Q: What does r2SCANh give for Al3B2As5 (space group R3m) ((10-10) in-plane biaxial strain of +1.2%)?
A: The calculated smallest direct gap is 1.221 eV, the energy relative to the unstrained cell is 3.557 meV/atom and the mean in-plane stress, positive in tension is 2.451 GPa.

Q: What does HSE06 give for AgZn2InSe4 (space group I-42m) (-1.5% biaxial strain in the (001) plane)?
A: The calculated band gap is 1.46 eV.

Q: What does PBEsol give for HfLi3CuZn (space group R3m)?
A: The elastic constant C33 is 86.45 GPa, the elastic constant C44 is 36.59 GPa, the Poisson's ratio (Hill average) is 0.268, the longitudinal speed of sound in a polycrystal is 4.092 km/s, the transverse speed of sound in a polycrystal is 2.303 km/s and the elastic Debye temperature is 315.2 K.

Q: What does HSE06 give for Sr2AlO4 (space group I4/mmm)?
A: The elastic constant C44 is 57.37 GPa, the Poisson's ratio (Hill average) is 0.278, the longitudinal speed of sound in a polycrystal is 6.408 km/s, the transverse speed of sound in a polycrystal is 3.551 km/s and the elastic Debye temperature is 502.7 K.

Q: What does MACE-MPA-0 (machine-learned potential) give for Sc3GaO (space group P63/mmc) (remark: without LO-TO splitting)?
A: The highest zone-center phonon is 603 cm⁻¹.

Task: estimate the HSE06 result for Mo4GeSi7 (space group Pmm2).
Answer: density of states within about 0.4 eV of the Fermi level 0.062 states/eV per atom

Q: What does r²SCAN give for Na2Li2SrP2 (space group R-3m)?
A: The volume is 20.8 Å³ per atom.

Task: estimate the HSE06 result for MoWIrNi (space group Fmmm).
Answer: density of states within about 0.4 eV of the Fermi level 0.477 states/eV per atom, shear modulus (Hill average) 147.1 GPa, Young's modulus (Hill average) 382.3 GPa, highest zone-centre vibration of the computed cell 246.1 cm⁻¹, energy of mixing from Mo2IrNi and W2IrNi in the Pmmm structure -4.667 meV/atom and Poisson's ratio (Hill average) 0.299

Q: What does r²SCAN give for WTaCu2 (space group P-6m2)?
A: The formation energy is 0.39 eV per atom.

Q: What does r²SCAN give for ordered Mg0.5Hg0.5Te (space group Pmn21)?
A: The formation energy is -0.61 eV per atom.

Task: estimate the HSE06 result for NdCu2Ge2 (space group I4/mmm).
Answer: density of states within about 0.2 eV of the Fermi level 0.185 states/eV per atom, spin polarisation near the Fermi level -2.83 % and largest spin moment on one atom 3.043 μB

Q: What does PBEsol give for CaCu4P2 (space group R-3m)?
A: The volume is 14.3 Å³ per atom.

Q: What does LDA give for NbO (space group Pm-3m) ((110) in-plane biaxial strain of +1%)?
A: The density of states within about 0.2 eV of the Fermi level is 0.386 states/eV per atom, the energy relative to the unstrained cell is 3.625 meV/atom and the mean in-plane stress, positive in tension is 5.067 GPa.

Q: What does PET-OMat-S (machine-learned potential) give for CaCoMnGe2 (space group I-4m2) (+1.5% biaxial strain in the (001) plane, other dimensions held)?
A: The lowest optical phonon at the zone centre (negative if imaginary) is 102.8 cm⁻¹.

Task: estimate the r²SCAN result for ordered MgS0.25Se0.75 (space group Pm-3m) (pressure: 6 GPa).
Answer: lattice constant a 5.269 Å, density 4.157 g/cm³, mean distance to the nearest neighbour 2.635 Å, shortest distance from S to its first shell of neighbours 2.635 Å, longest distance from S to its first shell of neighbours 2.635 Å and change in volume -7.109 %

Q: What does r²SCAN give for CsAgI2 (space group P4/nmm) (on the lattice of CsAgBr2)?
A: The static dielectric constant is 6.9.

Task: estimate the HSE06+BSE result for H6O2ICl (space group R3m).
Answer: binding energy of the lowest direct exciton 0.753 eV, energy of the lowest bright exciton 4.901 eV and refractive index at 589 nm with excitons 1.799

Task: estimate the r²SCAN result for Ba4SnSiO8 (space group Pm) (remark: doubtful: the cell and its end members may not have kept one structure).
Answer: energy of mixing from Ba2SiO4 and Ba2SnO4 in the P21/m structure 24.35 meV/atom

Q: What does WC give for BaCaAg4S4 (space group C2/m)?
A: The electron effective mass is 0.14 electron masses.

Task: estimate the PBEsol result for ordered Sc0.8Ga0.2N (space group R-3m).
Answer: volume 10.8 Å³ per atom

Task: estimate the PBEsol result for Cs2CaCl2I2 (space group I4/mmm) (+1.5% axial strain in the [100] direction).
Answer: volume 39.7 Å³ per atom

Task: estimate the r²SCAN result for V2In (space group I4/mmm) (+3% axial strain in the [001] direction).
Answer: mean transverse strain -0.731 %

Q: What does MACE-MPA-0 (machine-learned potential) give for Co3Zn (space group P4/mmm)?
A: The lowest optical phonon at the zone centre (negative if imaginary) is 136.3 cm⁻¹.

Task: estimate the PBEsol result for CoGe2 (space group Cmce) ((001) in-plane biaxial strain of -1.5%).
Answer: lowest optical phonon at the zone centre (negative if imaginary) 117.2 cm⁻¹

Task: estimate the HSE06 result for BeZnGe2As4 (space group I-4) (uniaxial [110] strain of +1%, laterally clamped).
Answer: lowest optical phonon at the zone centre (negative if imaginary) 91.24 cm⁻¹

Task: estimate the r2SCAN+rVV10+SOC result for CsAg2RhF6 (space group R-3) (+0.8% uniaxial strain along [11-20]).
Answer: energy relative to the unstrained cell 0.085 meV/atom and uniaxial stress, positive in tension 0.195 GPa

Q: What does PBEsol give for Ti2AgB2 (space group Cmmm)?
A: The density of states within about 0.2 eV of the Fermi level is 0.475 states/eV per atom.

Task: estimate the r2SCAN+rVV10 result for ZrSe2 (space group R-3m) (pressure: 1 GPa).
Answer: calculated smallest direct gap 1.352 eV
When ZrSe2 (P-3m1) at ambient pressure is measured, the smallest direct gap is 1.61 eV.

Task: estimate the SOGGA11 result for ordered Ga0.6In0.4As0.8Sb0.2 (space group Imm2).
Answer: formation energy -0.14 eV per atom

Q: What does PET-OMAD-S (machine-learned potential) give for RbAuI2 (space group P63/mmc)?
A: The elastic constant C44 is 3.78 GPa and the Poisson's ratio (Hill average) is 0.383.

Q: What does MACE-MPA-0 (machine-learned potential) give for ordered NiSn1.25Ge0.75 (space group P-43m)?
A: The formation energy is -0.14 eV per atom.

Task: estimate the r²SCAN result for HfPtZn (space group Cmcm).
Answer: lattice constant a 4.324 Å, lattice constant b 9.035 Å, lattice constant c 5.232 Å, density 14.26 g/cm³ and mean distance to the nearest neighbour 2.691 Å